{"formula": "tetragonal ScFe₄P₂", "sg": "P4₂/mnm, no. 136", "xc": "r2SCAN meta-GGA", "elongation of the equilibrium crystal shape": 1, "flatness of the equilibrium crystal habit": 1.04, "⟨γ⟩_Wulff [J m-2]": 1.67, "formation energy of a 5 nm nanoparticle [eV per atom]": -0.440, "degree of sphericity of the equilibrium crystal habit": 0.93}
{"formula": "Bi8In4CrNb3O28", "sg": "P1", "case": "(010) surface", "xc": "r2SCAN meta-GGA", "surface energy σ [J m-2]": 0.72}
{"formula": "monoclinic Ca₈CoMn₈Si₇O₃₂", "sg": "Cm, no. 8", "xc": "r2SCAN+U", "volume per atom [Å3/atom]": 12.8}
{"formula": "monoclinic InAlTe₃", "sg": "Cc, no. 9", "xc": "r2SCAN+rVV10", "modulus of rigidity [GPa]": 16, "modulus of elasticity in tension [GPa]": 39}
{"formula": "tetragonal InO", "sg": "I4/mmm, no. 139", "xc": "the study of doping limits (r2SCAN, against HSE06's band edges)", "E_CBM − E_pin for n-type doping [eV]": -1.48, "p-type pinning level E_pin − E_VBM [eV]": 0.68}
{"formula": "monoclinic Al₂Si₂O₇", "sg": "C2/c, no. 15", "case": "Alᵢ center", "xc": "the study of a defect (r2SCAN, against HSE06's band edges)", "ΔE_f of the defect at midgap under optimal growth conditions for its formation [eV]": 3.01, "interstitial formation energy at mid-gap (elemental reference) [eV]": 1.51}
{"formula": "rhombohedral Ti₂CN(101̄4) surface", "sg": "R3̄m, no. 166", "case": "sites: 1", "xc": "RPA, on RPBE's structures", "ΔE_Cl* (RPA) [eV]": -0.94}
{"formula": "monoclinic U₂Al(201) surface", "sg": "C2/m, no. 12", "xc": "r2SCAN meta-GGA", "surface energy σ [J m-2]": 1.39}
{"formula": "monoclinic AgPd₂F₅", "sg": "C2/m, no. 12", "xc": "r2SCAN meta-GGA", "magnetization M [μB/atom]": 0.00}
{"formula": "monoclinic Cd₄SiS₆", "sg": "Cc, no. 9", "xc": "r2SCAN+rVV10", "ρ [g/cm^3]": 4.42, "energy relative to competing phases [meV per atom]": -18, "atomization energy per atom [eV per atom]": 3.40, "experimental value": "density = 4.41 g/cm³ (monoclinic, direct density measurement)"}
{"formula": "Ni16Sn15MoO48", "sg": "P1", "xc": "r2SCAN+U", "remark": "the magnetic order is undecided", "magnetization M [μB/atom]": 0.23}
{"formula": "orthorhombic V₃Sn", "sg": "Cmcm, no. 63", "xc": "r2SCAN meta-GGA", "volume per atom [Å3/atom]": 15.5, "experimental value": "V3Sn (Pm-3n): volume = 15.39 Å³/atom (diffraction)"}
{"formula": "triclinic Ho₂CuGe₄O₁₂", "sg": "P1̄, no. 2", "xc": "HSE06 with spin-orbit coupling where it matters, averaged at 300 K, over all directions", "remark": "without spin-orbit coupling", "HSE06 mean hole effective mass m_h* [m_0]": 2.35}
{"formula": "orthorhombic Zn₂SiO₅", "sg": "Imm2, no. 44", "case": "element: O, hole: whole", "xc": "r2SCAN, with a whole hole", "position of the first maximum in the first derivative of the full-core-hole O K-edge XAS spectrum [eV]": 532.1, "O K-edge first-peak energy with a full core hole [eV]": 532.5, "absorption cross-section at the first O K-edge peak with a full core hole [Mb]": 0.684, "O K-edge XAS energy at maximum intensity, E_max (FCH) [eV]": 534.6}
{"formula": "rutile TiO2", "sg": "P42/mnm", "case": "neutral O vacancy, O-rich", "xc": "r2SCAN meta-GGA", "formation enthalpy [eV]": 5.04}
{"formula": "tetragonal CuZn₂GaS₄", "sg": "I4̄2m, no. 121", "xc": "derived from HSE06, and from the study of doping limits (r2SCAN+rVV10, against HSE06's band edges)", "energy difference between the n-type and p-type doping limits [eV]": 1.42}
{"formula": "orthorhombic Zr₂Be₃Si(102) surface", "sg": "Fmmm, no. 69", "xc": "r2SCAN meta-GGA", "surface energy σ [J m-2]": 2.18}
{"formula": "orthorhombic CuHg₂InS₄(210) surface", "sg": "Pmn2₁, no. 31", "xc": "r2SCAN+rVV10", "surface energy σ [J m-2]": 0.46}
{"formula": "tetragonal SrMg₄In₈(111) surface", "sg": "I4/mmm, no. 139", "xc": "r2SCAN meta-GGA", "surface energy σ [J m-2]": 0.54}
{"formula": "orthorhombic TmFe₃Si₂(102) surface", "sg": "Pmmn, no. 59", "xc": "r2SCAN meta-GGA", "surface energy σ [J m-2]": 1.95}
{"formula": "tetragonal Fe₁₄InSn", "sg": "P4/mmm, no. 123", "xc": "r2SCAN meta-GGA", "formation energy of the most stable exchange antisite pair [eV]": -0.45}
{"formula": "triclinic Sr₁₆Sc₇GaW₈O₄₈", "sg": "P1̄, no. 2", "xc": "HSE06 hybrid DFT", "magnetization M [μB/atom]": 0.00}
{"formula": "KPd6Se2", "sg": "P4/mmm", "xc": "r2SCAN meta-GGA", "ρ [g/cm^3]": 8.10, "energy relative to competing phases [meV per atom]": 41, "atomization energy per atom [eV per atom]": 3.75, "total DOS at the Fermi energy [per eV per atom]": 0.89}
{"formula": "tetragonal CsKS", "sg": "P4/nmm, no. 129", "xc": "r2SCAN+rVV10", "volume per atom [Å3/atom]": 35.0}
{"formula": "tetragonal MgAl₂GeN₄(110) surface", "sg": "I4̄2m, no. 121", "xc": "r2SCAN+rVV10", "surface energy σ [J m-2]": 2.41}
{"formula": "monoclinic Sc₅O₂", "sg": "C2/m, no. 12", "xc": "DFT-LDA", "ρ [g/cm^3]": 3.84, "energy relative to competing phases [meV per atom]": 44, "total DOS at the Fermi energy [per eV per atom]": 0.70}
{"formula": "cubic ZrTi₇N₈", "sg": "Fm3̄m, no. 225", "case": "neutral V(N) center", "xc": "r2SCAN meta-GGA", "total magnetic moment change ΔM upon vacancy formation [μ_B]": 0.00}
{"formula": "orthorhombic Y₂CuO₄(100) surface", "sg": "Cmce, no. 64", "xc": "r2SCAN meta-GGA", "surface energy σ [J m-2]": 1.38}
{"formula": "rhombohedral SrNi₄O₈", "sg": "R3̄m, no. 166", "xc": "r2SCAN+U+rVV10", "formation energy per atom [eV per atom]": -1.23}
{"formula": "rhombohedral Ag₃NSeO₃(112̄0) surface", "sg": "R3c, no. 161", "xc": "r2SCAN meta-GGA", "semi-local DFT electron affinity (EA) [eV]": 4.34, "IE (semilocal DFT) [eV]": 5.44}
{"formula": "tetragonal Cd₂TeSe", "sg": "P4̄m2, no. 115", "case": "Sb(Te) center", "xc": "the study of a defect (r2SCAN+rVV10, against HSE06's band edges, with one trapped carrier's self-interaction removed)", "ΔE_f of the defect at midgap under optimal growth conditions for its formation [eV]": 0.94}
{"formula": "alpha-P₄S₃I₂", "xc": "r2SCAN+rVV10", "magnetization M [μB/atom]": 0.00}